DFT results

crystal	space group	system	theory	remark	result	measured
W2S3Te	Pm	-	r²SCAN+D3(BJ)	-	energy of formation -0.74 eV per atom	-
B2NAs	R3m, No. 160	on the lattice of B2NP	DFT (PBEsol)	-	mean distance to the nearest neighbour 1.672 Å; mean distance from the As site to its 4 nearest neighbours 1.896 Å	-
NaCaLaF6	P3, No. 143	-1% biaxial strain in the (0001) plane	DFT (PBEsol)	-	lowest optical phonon at the zone centre (negative if imaginary) 92.36 cm⁻¹; mean electronic relative permittivity 2.511; long-wavelength refractive index (mean over directions) 1.585; birefringence (extraordinary less ordinary index) 0.029	-
Ga4NAs2P	R3m, No. 160	-	DFT (LDA)	-	energy of formation -0.24 eV per atom	-
P2OS2	Cmc21, No. 36	on the lattice of As2OS2	DFT (LDA)	-	computed band gap 0.62 eV	-
Cd2SnSe2S2	Fmm2, No. 42	-	hybrid DFT (HSE06)	-	computed smallest direct gap 2.270 eV	-
Ca2MgH6	P-3m1, No. 164	-	OFR2	-	hole mass (harmonic mean over directions) 0.414 m_e	-
Ba2IrNiO6	Fm-3m, No. 225	+2% biaxial strain in the (001) plane	DFT (r2SCAN)	without LO-TO splitting	top optical phonon 702 cm⁻¹	-
LiMgPdSn-type MnCoNiAl	-	-	hybrid DFT (HSE06)	-	net moment 1.30 μB per atom	MnCoNiAl (alloy, Pm-3m): saturation moment per atom 1.225 μB (magnetometry)
In2GaAlSb4	Cm, No. 8	-	evGW0@r²SCAN	-	computed smallest direct gap 0.705 eV	-
sodium alanate (NaAlH4)	Cmcm, No. 63	on the lattice of NaGaH4	DFT (r2SCAN)	without LO-TO splitting	top optical phonon 1868 cm⁻¹	unstrained NaAlH4 (I41/a): highest zone-centre phonon 1762 cm⁻¹ (Raman)
CoMn2Ni	P4/mmm, No. 123	on the lattice of CoPt2Ni	DFT (PBEsol)	-	lowest optical phonon at the zone centre (negative if imaginary) 115.0 cm⁻¹	-
SrCuSF	P4/nmm, No. 129	-	MS-B86bl	-	computed smallest direct gap 1.812 eV	band gap 3.1 eV
Ru2RhNiAl4	Pmm2, No. 25	-3% uniaxial strain along [100], other dimensions held	hybrid DFT (HSE06)	-	computed band gap 0.00 eV	-
YIrCoO6	P312, No. 149	-	DFT (LDA)	not the ground state	density of states within about 0.2 eV of the Fermi level 0.646 states/eV per atom; spin polarisation near the Fermi level -4.26 %; largest spin moment on one atom 0.914 μB	-
cubic BaZrO3	Pm-3m	-2% uniaxial strain along [001]	DFT (r2SCAN)	without LO-TO splitting	top optical phonon 551 cm⁻¹	unstrained BaZrO3 (cubic perovskite, Pm-3m): highest zone-centre phonon 516 cm⁻¹ (single crystal, infrared reflectivity with Kramers-Kronig analysis)